Simulation summary

When K₂TlNbO₄ [I4̄2m] is calculated with MS-PBEl, the enthalpy of formation is -1.94 eV atom⁻¹. When Sr₂GeO₄ [Fddd] is calculated with HSE06+BSE, the refractive index n at 589 nm with electron-hole interaction is 1.863. When YRh6Ge4 [P-6m2] is calculated with SevenNet-0 (machine-learned potential), the incompressibility is 174 GPa. When SrIn [P6₃/mmc] is calculated with DFT-LDA (remark: doubtful: it includes the strain energy of another functional's geometry), the ΔE relative to R3̄m is 81.97 meV atom⁻¹. When TaTi₂Se₆ [C2/m] is calculated with r²SCAN+D3(BJ), the DOS within ~0.2 eV of E_F is 0.400 states/eV per atom. When CuAl2-type FeSn₂ (+3% shear strain between [100] and [001]) is calculated with r2SCAN meta-GGA, the DOS within ~0.2 eV of E_F is 0.431 states/eV per atom, the spin polarisation of the electronic states near the Fermi level is -4.87 % and the highest spin magnetic moment among all atomic sites is 2.134 μB. In experiments on unstrained FeSn2 (I4/mcm), the ordered moment is 1.7 μB (for Fe, 5 K, magnetic structure in MAGNDATA). When MgHfPb₂O₆ [F4̄3m] is calculated with MACE-MPA-0 (machine-learned potential), the lowest zone-center optical phonon frequency (negative if imaginary) is -271.1 cm-1. When ordered Ge₀.₇₅Si₀.₂₅ [P2₁/m] (+1% biaxial strain in the (001) plane) is calculated with DFT (PBEsol), the lowest zone-center optical phonon frequency (negative if imaginary) is 50.35 cm-1. We ran r2SCAN meta-GGA on PbBi₂O₆ [P3̄1m] (on the lattice of CaBi2O6) and found that its Voigt–Reuss–Hill shear modulus is 40.23 GPa, its Hill-averaged Young's modulus is 108.7 GPa, its C11 is 232.0 GPa, its C12 is 143.8 GPa and its C13 is 91.77 GPa. We ran DFT-LDA on MoSe₂ [R3̄m] and found that its DOS within ~0.2 eV of E_F is 0.379 states/eV per atom. When LuFeSi [Pnma] is calculated with OFR2 (remark: doubtful: it includes the strain energy of another functional's geometry), the enthalpy of formation is -0.58 eV atom⁻¹. We ran SevenNet-0 (machine-learned potential) on Fe2P-type Pd₂Si (+0.75% uniaxial strain along [11-20]) and found that its average volume per atom is 14.6 Å³ per atom. Measurements on unstrained Pd2Si (P-62m) find a volume of 13.94 Å³/atom (diffraction).